C3H6S4 (P21/c): theory against experiment

Volume
- calculated, r2SCAN+rVV10: 11.99 Å³/atom
- measured: 12.72 Å³/atom (294 K, diffraction)